Computed values

revPBE+D3(BJ) gives CsCl-type LiAg in Pm3̄m a Voigt-Reuss-Hill Poisson ratio ν_VRH of 0.331.
LAK gives trigonal Ag₂CuSn in P3m1 (remark: doubtful) an average DOS within approximately ±0.4 eV of the Fermi level of 0.344 states/eV per atom.
SevenNet-0 (machine-learned potential) predicts that 21R-SiC in R3m has an atomic volume of 10.5 A^3/atom. In experiments on SiC (P3m1), the volume is 10.33 Å³/atom (diffraction).
TPSS gives an isolated sheet of GeSb₂Se₂Te₂ a conduction-band effective mass of 0.14 mₑ.
DFT-LDA gives ZrTi3Si4 in Pm (+1.2% biaxial strain in the (001) plane) an average DOS within approximately ±0.2 eV of the Fermi level of 0.311 states/eV per atom.
GGA-PBE gives rhombohedral InAlO₃ in R3c a G_H of 94.08 GPa, a polycrystalline Young's modulus (Hill) of 237.8 GPa, an elastic tensor component C11 of 350.9 GPa, an elastic tensor component C12 of 143.4 GPa and an elastic tensor component C13 of 81.40 GPa.
GGA-PBE gives anti-CdI2-type Ag₂O (-2% uniaxial strain parallel to [112̄0]) a strain averaged over the two transverse directions of 0.725 %.
PET-OMat-S (machine-learned potential) predicts that rock-salt CrN in Fm-3m (remark: not the ground state) has a G_H of 136.0 GPa, a polycrystalline Young's modulus (Hill) of 332.8 GPa, an elastic tensor component C11 of 452.8 GPa, an elastic tensor component C12 of 74.24 GPa, an elastic tensor component C44 of 108.8 GPa and a Voigt-Reuss-Hill Poisson ratio ν_VRH of 0.223. In the lab, it shows a Young's modulus of 400 GPa (B1-NaCl). In the lab, CrN (Fm-3m) shows a C11 of 540 GPa (film, X-ray diffraction strain analysis of a polycrystalline coating) and a Poisson's ratio of 0.22 (film).
PBE0@PBE predicts that Ba2HgB2O6 in R-3m has a theoretical energy gap of 3.94 eV.
DFT-LDA gives trigonal Hf₃Mo₃C₂N₄ in P3m1 an atomic volume of 10.7 A^3/atom.
GGA-PBEsol predicts that rock salt CdS has a longitudinal acoustic velocity (polycrystalline average) of 4.716 km/s, a transverse wave speed c_T in a polycrystalline solid of 2.501 km/s and a θ_D from the mean sound velocity of 307.9 K. When CdS (hexagonal, point group 6mm, P63mc) is measured, the longitudinal speed of sound is 4500 m/s (single crystal, extensional mode). When CdS (wurtzite, P63mc) is measured, the transverse speed of sound is 1.84 km/s and the Debye temperature is 215 K (calorimetric, low-temperature limit).
WC predicts that cubic PdSe₂ has an average DOS within approximately ±0.4 eV of the Fermi level of 0.556 states/eV per atom.